Formula & Space group & System & experimental value & Method & Remark & Result \\
\hline
AuIn$_{2}$ & R3m & - & - & GGA-PBEsol & - & D(E) averaged from about 0.2 eV below to about 0.2 eV above E$_{F}$ 0.436 states/eV per atom; mean Fermi speed 10.76 10⁵ m/s \\
ScCu$_{2}$InO$_{4}$ & P$\bar{3}$m1 & +2% uniaxial strain along [1-100] & - & GGA-PBE & doubtful & hole conductivity effective mass (directional harmonic mean) 2.708 mₑ \\
LaYAl$_{2}$O$_{6}$ & I$\bar{4}$2m & - & - & r2SCAN meta-GGA & doubtful: it includes the strain energy of another functional's geometry & ΔH$_{f}$ -3.6 eV per atom \\
Cs2HgF4 & I4/mmm & -1.5% biaxial strain in the (001) plane & - & PBE+D3(BJ) & - & energy relative to the unstrained structure 2.216 meV per atom; ⟨σ$_{∥}$⟩ (tension positive) -1.102 GPa \\
ordered Si$_{0.5}$Ge$_{0.5}$ & Cm & +3.6% biaxial strain in the (001) plane & - & GFN1-xTB (tight binding) & - & energy relative to the unstrained structure 23.33 meV per atom; ⟨σ$_{∥}$⟩ (tension positive) 4.279 GPa \\
MgPb$_{2}$TeO$_{6}$ & Fm$\bar{3}$m & +1.5% biaxial strain in the (001) plane, other dimensions held & - & B3LYP & doubtful: the step to a band edge, which was taken from another method's bands, may not hold here & calculated bandgap 4.3 eV \\
Mg6As3Bi & R-3m & +1.5% biaxial strain in the (0001) plane, other dimensions held & - & GGA-PBEsol & - & mean nearest-neighbor separation 2.711 Å; d$_{min}$(Bi–first shell) 2.960 Å; distance from bismuth to the furthest atom in its first coordination sphere 2.960 Å \\
NiAs-type molybdenum mononitride & - & +0.75% biaxial strain in the (0001) plane & unstrained MoN (P63mc): volume = 10.01 Å³/atom (diffraction) & GGA-PBEsol & - & cell volume per atom 10 Å^3/atom \\
cubic potassium bismuthide & Fm$\bar{3}$m & - & K3Bi (P63/mmc): formation enthalpy = -226.4 kJ/mol & r²SCAN+D4 & doubtful: it includes the strain energy of another functional's geometry & ΔH$_{f}$ -0.5 eV per atom \\
Sm$_{3}$Fe$_{6}$Ga$_{2}$ & Im$\bar{3}$m & - & - & GGA-PBE & - & ΔH$_{f}$ -0.1 eV per atom \\
tricalcium tungstate (Ca$_{3}$WO$_{6}$) & R$\bar{3}$ & at 4 GPa & Ca3WO6 (P21/c) at ambient pressure: band gap = 3.6 eV (powder, diffuse reflectance) & GGA-PBEsol & - & calculated bandgap 3.4 eV \\
In3MnFe2O9 & Cmcm & - & - & PBE+U & - & ΔH$_{f}$ -1.9 eV per atom \\
InGaPAs & P3m1 & -0.8% biaxial strain in the (0001) plane & - & GGA-PBEsol & - & energy relative to the unstrained structure 1.431 meV per atom; ⟨σ$_{∥}$⟩ (tension positive) -1.140 GPa \\
B8 Ba1 Mg1 & Pmn2$_{1}$, no. 31 & - & - & r2SCAN meta-GGA & doubtful: it includes the strain energy of another functional's geometry & ΔH$_{f}$ -0.1 eV per atom \\
Ag3Cu3Sn2 & Amm2 & - & - & PET-OMat-S (machine-learned potential) & - & G$_{VRH}$ 17.88 GPa; VRH-averaged elastic modulus E 50.09 GPa \\
ordered Sn$_{0.25}$Ge$_{0.75}$Br$_{2}$ & P$\bar{6}$m2 & - & - & DFT-LDA & - & calculated bandgap 1.6 eV \\
Cd$_{4}$SnSeTe$_{4}$ & R3m & - & - & GGA-PBEsol & - & cell volume per atom 27 Å^3/atom \\
HfMn$_{3}$Fe$_{3}$SiGe$_{5}$ & P2 & -0.8% biaxial strain in the (100) plane & - & GGA-PBEsol & - & distance from germanium to the furthest atom in its first coordination sphere 3.137 Å; lattice strain Δd/d$_{0}$ of the (100) planes 0.476 % \\
ZrNbN$_{2}$ & P4/mmm & -1% uniaxial strain along [001] & - & GGA-PBEsol & - & D(E) averaged from about 0.2 eV below to about 0.2 eV above E$_{F}$ 0.440 states/eV per atom; energy relative to the unstrained structure 2.171 meV per atom; uniaxial normal stress (compression negative) -5.689 GPa \\
Ge$_{7}$C & P3m1 & - & - & GGA-PBE & doubtful & D(E) averaged from about 0.2 eV below to about 0.2 eV above E$_{F}$ 0.081 states/eV per atom \\
ordered CdSe$_{0.5}$S$_{0.5}$ & P$\bar{4}$m2 & - & - & GGA-PBE & - & cell volume per atom 28 Å^3/atom \\
Pt$_{3}$IrGe$_{2}$Si$_{2}$ & Pm & -1.5% biaxial strain in the (010) plane & - & DFT-LDA & - & D(E) averaged from about 0.2 eV below to about 0.2 eV above E$_{F}$ 0.240 states/eV per atom \\
Na$_{2}$ScBiSb & P4/nmm & +2.4% biaxial strain in the (001) plane, other dimensions held & - & GGA-PBEsol & - & D(E) averaged from about 0.2 eV below to about 0.2 eV above E$_{F}$ 0.881 states/eV per atom; ⟨σ$_{∥}$⟩ (tension positive) 2.145 GPa \\
HfZrTi2O8 & Pm & +1% uniaxial strain along [001] & - & GGA-PBEsol & doubtful & hole conductivity effective mass (directional harmonic mean) 2.774 mₑ \\